DFT results

Crystal & Symmetry & System & Method & Formation energy [eV per atom] & measured \\
\hline
N$_3$Ti$_2$Zr$_2$ & C2/m & - & r2SCAN & -1.8 & - \\
Nb3Te0.25Pt0.75 & Pm-3n & random alloy & r2SCAN & -0.4 & - \\
monoclinic Cr$_3$Se$_4$ & C2/m & - & r2SCAN & -0.8 & - \\
NiSi$_{1-x}$Ge$_x$ (x = 0.25) & Pnma & chemically disordered alloy & r2SCAN & -0.4 & - \\
F$_6$FeY & C2/m & - & r2SCAN+U+rVV10 & -3.4 & - \\
P$_2$S$_8$Te & C2/m & - & r2SCAN+rVV10 & -0.1 & - \\
Y3RuI3 & P21/m & - & r2SCAN+rVV10 & -1.1 & - \\
alpha-GeSe & Pnma & - & r2SCAN+rVV10 & -0.2 & formation enthalpy = -50.3 kJ/mol (298.15 K, fluorine combustion calorimetry) \\
Al$_3$NiY & Pnma & - & r2SCAN & -0.6 & formation enthalpy = -299 kJ/mol (high-temperature direct synthesis calorimetry) \\
NiPZr$_2$ & P2$_1$/m & - & r2SCAN & -1.1 & - \\
V$_x$Ti$_{1-x}$Te$_2$ (x = 0.238) & P$\bar{3}$m1 & chemically disordered alloy & r2SCAN+rVV10 & -0.7 & - \\
Pt$_x$Mo$_{1-x}$Se$_2$ (x = 0.85) & P$\bar{3}$m1 & chemically disordered alloy & r2SCAN+rVV10 & -0.4 & - \\
GaP$_{1-x}$As$_x$ (x = 0.891) & F$\bar{4}$3m & chemically disordered alloy & r2SCAN & -0.5 & - \\
Br$_4$KPu & C2/m & - & r2SCAN+rVV10 & -1.9 & - \\
CoRhSi$_2$Sr$_2$ & P$\bar{4}$m2 & - & r2SCAN+rVV10 & -0.6 & - \\
Ga$_x$Fe$_{1-x}$N (x = 0.5) & F$\bar{4}$3m & chemically disordered alloy & r2SCAN & -0.3 & - \\
Gd2Ge2O7 & C2/m & - & r2SCAN & -2.8 & - \\
Br$_8$Cu$_2$Te & C2/m & - & r2SCAN+rVV10 & -0.3 & - \\
BaCaPd & Pmma & - & r2SCAN+rVV10 & -0.4 & - \\
Ag$_6$F$_{12}$Mn & R$\bar{3}$ & - & r2SCAN+U & -1.6 & - \\
Br$_6$Cu$_2$Os & R$\bar{3}$ & - & r2SCAN+rVV10 & -0.3 & - \\
AsSe$_4$Sn & C2/m & - & r2SCAN+rVV10 & -0.2 & - \\
MnAl$_{1-x}$Ga$_x$ (x = 0.5) & P4/mmm & chemically disordered alloy & r2SCAN & -0.3 & - \\
La2Al2I & P63/mmc & - & r2SCAN+rVV10 & -0.9 & - \\
Ga$_x$Mo$_{1-x}$P (x = 0.938) & F$\bar{4}$3m & chemically disordered alloy & r2SCAN & -0.5 & - \\
Te$_3$V$_2$ & C2/m & - & r2SCAN+rVV10 & -0.4 & - \\
TiAl$_{1-x}$Ga$_x$ (x = 0.75) & P4/mmm & chemically disordered alloy & r2SCAN & -0.5 & - \\
Sc0.75Zr0.25Al3 & Pm-3m & random alloy & r2SCAN & -0.5 & - \\
EuCl2·2H2O & C2/c & - & r2SCAN+rVV10 & -1.7 & - \\
Cl$_7$In$_2$Sn$_2$Tl & C2/m & - & r2SCAN+rVV10 & -1.1 & - \\
La3MnFeS7 & P63 & - & r2SCAN & -1.9 & - \\
O$_{12}$TaTi$_5$ & C2/m & - & r2SCAN & -3.3 & - \\